Calculations on HgAg2SiTe4 (space group I-42m) with EV93 (remark: doubtful: the gap is so narrow that the bands may be inverted) yield a directional harmonic mean hole mass ⟨1/mh*⟩⁻¹ of 0.126 m_0.
Calculations on Ge₅Sn (space group P2₁) with DFT-PBEsol yield a calculated VBM–CBM gap of 0.00 eV.
With DFT (r2SCAN), we obtain for MgZnO₂ (space group C2/m) (-3% [010] uniaxial strain, lateral dimensions fixed) a calculated VBM–CBM gap of 3.04 eV. As measured, Mg0.5Zn0.5O (alloy) has a band gap of 4.5 eV (film).
With PET-OMat-S (machine-learned potential), we obtain for PbCdSn2Se4 (space group C2/m) a GH of 18.80 GPa, a Young's modulus (Voigt–Reuss–Hill average) of 49.68 GPa, a ν (Hill average) of 0.321, a polycrystalline longitudinal sound velocity of 3.290 km s⁻¹, a transverse sound velocity vt of the polycrystalline aggregate of 1.688 km s⁻¹ and a θD from the mean sound velocity of 186.6 K.
Calculations on Mg₃ZnO₄ (space group Pm-3m) (biaxially strained by -1% in the (001) plane) with revTPSS yield a strain energy of 2.502 meV atom⁻¹ and an average in-plane stress (σxx + σyy)/2 (tensile > 0) of -3.421 GPa.
With HISS, we obtain for Ti₂CSi MAX phase (biaxially strained by +1% in the (0001) plane) a density of electronic states g(E) within roughly 0.2 eV on either side of the Fermi level of 0.274 states/eV per atom, a strain energy of 3.182 meV atom⁻¹ and an average in-plane stress (σxx + σyy)/2 (tensile > 0) of 3.917 GPa.
With DFT-PBEsol, we obtain for SrCaCu₂Si₂ (space group P4mm) a B0 of 56 GPa.
With PET-OMat-S (machine-learned potential), we obtain for CuAgSb (space group P4/nmm) a cell volume per atom of 18.8 Å³ per atom.
With r2SCAN+D3(BJ), we obtain for Ga₂Te₂BrI (space group Cm) a lowest optical phonon frequency at Γ (imaginary shown as negative) of 33.44 cm-1.
Calculations on VW₂MoSi₈ (space group P4/mmm) with DFT (r2SCAN) yield a formation energy per atom of -0.38 eV per atom.
With r2SCAN+D3(BJ), we obtain for W₂MoS₅Te (space group P3m1) a conduction-band effective mass of 0.41 m_0.
Calculations on KNaF2 (space group R-3m) with hybrid DFT (HSE06) (remark: doubtful: it includes the strain energy of another functional's geometry) yield a formation energy per atom of -2.53 eV per atom.
With HISS, we obtain for RhNiCu (space group P4mm) a density of electronic states g(E) within roughly 0.2 eV on either side of the Fermi level of 0.321 states/eV per atom, a spin polarisation of the electronic states near the Fermi level of -43.18 % and a largest local spin magnetic moment μ_spin of 1.455 μ_B.
Calculations on CdSc₂Se₄ (space group P-42m) (using the CdGa₂Se₄ cell parameters) with hybrid DFT (HSE06) yield a calculated VBM–CBM gap of 2.45 eV.
With MACE-MPA-0 (machine-learned potential), we obtain for C11b Cr₂Al (space group I4/mmm) (biaxially strained by +1.6% in the (110) plane) a strain energy of 6.344 meV atom⁻¹ and an average in-plane stress (σxx + σyy)/2 (tensile > 0) of 4.856 GPa.
Calculations on Sr₃Bi₂O₈ (space group R-3m) with r2SCAN+D3(BJ)-ATM yield a lowest optical phonon frequency at Γ (imaginary shown as negative) of -126.9 cm-1, an ε∞ (isotropic average) of 3.976 and a n_avg (long-wavelength limit, mean over directions) of 1.994.
With DFT (LDA), we obtain for Mo2IrSi3 (space group P4/mmm) a density of electronic states g(E) within roughly 0.2 eV on either side of the Fermi level of 0.596 states/eV per atom.
With DFT (r2SCAN), we obtain for Y₂MgAl (space group P4/mmm) a crystal density of 3.747 g/cc, a mean nearest-neighbour distance of 3.180 Å, a cell parameter a of 3.689 Å, a c-axis length of 7.460 Å and a mean bond length between the Mg site and its 8 nearest neighbours of 3.263 Å.
Calculations on Fr₂Rb₆Te₃Se (space group Fmm2) with DFT-PBEsol yield a directional harmonic mean hole mass ⟨1/mh*⟩⁻¹ of 1.641 m_0, a GH of 5.04 GPa, a Young's modulus (Voigt–Reuss–Hill average) of 13.36 GPa, a highest phonon frequency at q = 0 for the cell used in the calculation of 94.07 cm-1, a mixing enthalpy with respect to P-4m2 FrRb₃Te₂ and P-4m2 FrRb₃Se₂ of 4.035 meV atom⁻¹ and a ν (Hill average) of 0.326.
Calculations on carbon dioxide phase I (at 6 gigapascals) with rVV10 (remark: without LO-TO splitting) yield a highest optical phonon frequency at Γ of 2327 cm-1. In the lab, CO2 (alpha-CO2 (cubic), Pa-3) shows a highest zone-centre phonon of 2344 cm⁻¹ (film, 65 K, infrared transmission spectroscopy).
Calculations on TaRu₄Al₃ (space group Pmmm) with DFT-PBEsol yield a θD from the mean sound velocity of 471.7 K.
With DFT (r2SCAN), we obtain for Mo2InC (space group P-6m2) a density of electronic states g(E) within roughly 0.2 eV on either side of the Fermi level of 0.544 states/eV per atom, an average band velocity magnitude at EF of 3.911 10⁵ m/s, a directionally averaged bare plasma frequency of 4.422 eV, an intraband plasma frequency ωp (E ∥ ab) of 4.867 eV, a ħω_p,c of 3.362 eV and a directionally averaged resistivity–mean free path product of 11.28 10⁻¹⁶ Ω m².
Calculations on InGa₃P₂Sb₂ (space group P3m1) (biaxially strained by -1.5% in the (0001) plane) with r2SCAN+SOC yield a density of electronic states g(E) within roughly 0.2 eV on either side of the Fermi level of 0.019 states/eV per atom, a strain energy of 5.395 meV atom⁻¹ and an average in-plane stress (σxx + σyy)/2 (tensile > 0) of -2.284 GPa.
With DFT (r2SCAN), we obtain for RbAlF₄ (rubidium tetrafluoroaluminate) (space group P4/mmm) (remark: without LO-TO splitting) a highest optical phonon frequency at Γ of 676 cm-1.